First-principles data

compound; symmetry; case; method; result; experiment
C-type aluminum metaphosphate; -; -; r2SCAN; net magnetic moment 0.00 μB per atom; -
orthorhombic tetraindium tritelluride; #58; -; r2SCAN's bands fitted to HSE06's (with spin-orbit coupling); band gap of the bands used, in HSE06 with spin-orbit coupling 0.44 eV; -
SrRh4Sb2; P42/mnm; -; r2SCAN+rVV10; "spin polarisation of the current, negative for the minority spin 0.00 %; root-mean-square Fermi velocity 3.83 10⁵ m/s; lowest plasma frequency of any direction 2.49 eV; resistivity times mean free path 15.3 10⁻¹⁶ Ω m²; resistivity times mean free path, along the best axis 7.4 10⁻¹⁶ Ω m²; resistivity times mean free path, along the worst axis 33.0 10⁻¹⁶ Ω m²"; -
tetragonal La2Cu5Ge3; #99; -; r2SCAN; "shear modulus 44 GPa; Young's modulus 115 GPa"; -
rhombohedral TlGe3SbTe5; #160; temperature: 300; Boltzmann equation in the hybrid HSE06; "mean lattice thermal conductivity at 300 K by the Boltzmann equation in HSE06 0.74 W/(m K); lattice thermal conductivity in its worst direction at 300 K by the Boltzmann equation in HSE06 0.38 W/(m K); ratio of the best direction's lattice thermal conductivity to the worst's at 300 K by the Boltzmann equation in HSE06 2.40; mean width of the phonons, as a share of their frequency, at 300 K by the Boltzmann equation in HSE06 4.87 %; share of the lattice thermal conductivity that is tunnelling between modes at 300 K by the Boltzmann equation in HSE06 31.10 %"; -
trigonal Mg2Ni2Sn; #164; -; r2SCAN+rVV10; net magnetic moment 0.00 μB per atom; -
tetragonal La2SnSe; #141; temperature: 300, mass of: La, mass: 300.0; Boltzmann equation in r2SCAN, with La's mass set to 300; "mean width of the phonons, as a share of their frequency, at 300 K by the Boltzmann equation in r2SCAN, with one element's mass changed 1.09 %; share of the lattice thermal conductivity that is tunnelling between modes at 300 K by the Boltzmann equation in r2SCAN, with one element's mass changed 1.95 %; share of the heat-carrying phonons' scattering that is by four-phonon collisions at 300 K by the Boltzmann equation in r2SCAN, with one element's mass changed 7.3 %; free path beyond which half of the heat is carried at 300 K by the Boltzmann equation in r2SCAN, with one element's mass changed 60.3 nm"; -
perovskite LuGaO3; #62; -; HSE06; volume 10.7 Å³ per atom; -
monoclinic YCBr; #12; -; isotropic Eliashberg theory in r2SCAN; superconducting temperature by isotropic Eliashberg theory 6.1 K; superconducting temperature 5.04 K
Cu2MgSiTeS3; Cm; -; r2SCAN; lattice thermal conductivity in its best direction at 300 K by the Boltzmann equation in r2SCAN 4.81 W/(m K); -
orthorhombic CsNdZnTe3; #63; -; r2SCAN; bulk modulus 19 GPa; -
(100) langbeinite-type Tl2Mn2(SO4)3 surface; -; -; r2SCAN+U; surface energy 0.47 J/m²; -
orthorhombic ZrSnTe4; #36; -; HSE06; computed band gap 0.50 eV; -
rhombohedral scandium hydroxide; #148; -; HSE06, on the structure from r2SCAN, of the electrons alone, at long wavelengths; "birefringence in HSE06 0.002; refractive index in HSE06 1.709"; -
cubic ordered Sr0.75Ca0.25O; #221; -; r2SCAN with the gap of HSE06, with independent particles; "highest principal long-wave refractive index 1.82; energy of the single oscillator that stands for its dispersion 9.9 eV"; -
monoclinic DyTiO3Cl; #12; -; r2SCAN+rVV10; volume 14.7 Å³ per atom; -